Simulation summary

MgCl2 (No. 58)
functional: DFT-r2SCAN
computed minimum vertical band gap: 5.771 eV
observed: MgCl2 (R-3m): band gap = 9.2 eV

InGaAl2O6 (No. 146), ε = +4.5% along [1-100], all other strain components zero
functional: HSE06@PBE
computed minimum vertical band gap: 4.219 eV

CdSnO2 (No. 25)
functional: HSE06@PBE
remark: doubtful: the step to a band edge, which was taken from another method's bands, may not hold here
computed minimum vertical band gap: 0.846 eV

In2O3 (P3121)
functional: DFT-r2SCAN
computed minimum vertical band gap: 0.933 eV
observed: In2O3 (cubic bixbyite, Ia-3): band gap = 2.7 eV (single crystal, photoemission)

ordered Ge0.5Si2.5N4 (No. 6)
functional: HSE03
computed minimum vertical band gap: 5.367 eV

quartz-type GeO2
functional: DFT (LDA)
computed minimum vertical band gap: 3.523 eV
observed: band gap = 6.6 eV (hexagonal, quartz type)

NaSH (No. 11)
functional: PBE0@PBE
computed minimum vertical band gap: 5.176 eV

ZnSb2TiS6 (No. 146)
functional: DFT-PBE
computed minimum vertical band gap: 0.873 eV

Li6SbBi (No. 166), (0001) biaxial strain, ε = +0.5%
functional: HSE06@PBE
computed minimum vertical band gap: 1.672 eV

2H-MoTe2 (No. 194), (0001) biaxial strain, ε = -2%
functional: HSE06@PBE
computed minimum vertical band gap: 1.549 eV
observed: unstrained MoTe2 (P63/mmc): smallest direct gap = 1.03 eV (room-temperature photoluminescence)

zinc-blende CdTe (F-43m), -1.6% uniaxial strain along [001]
functional: DFT-PBE
computed minimum vertical band gap: 0.579 eV
observed: unstrained CdTe (F-43m): band gap = 1.5 eV (bulk)

Mg3Hg2ZnTe6 (No. 156)
functional: rSCAN
computed minimum vertical band gap: 0.882 eV

AlCl3 (C2/m)
functional: PBE+D3
computed minimum vertical band gap: 5.083 eV

Ga2AlSb2As (No. 156)
functional: HSE06@PBE
computed minimum vertical band gap: 0.828 eV

ordered Ga0.625Al0.375Se (No. 156), (0001) biaxial strain, ε = +2%
functional: HSE06@PBE
computed minimum vertical band gap: 1.472 eV

GaTaC2 (P63mc)
functional: GW (G₀W₀@PBE)
computed minimum vertical band gap: 1.483 eV